When RbAuCl4 in C2/c is calculated with HSE06, corrected for spin-orbit coupling, the formation energy is -1.03 eV atom⁻¹. Experimentally, RbAuCl4 (C2/c) has a formation enthalpy of -614 kJ/mol (isoperibol solution calorimetry).

We ran DFT-PBEsol on dysprosium gallium garnet (Dy3Ga5O12) and found that its formation energy is -2.64 eV atom⁻¹.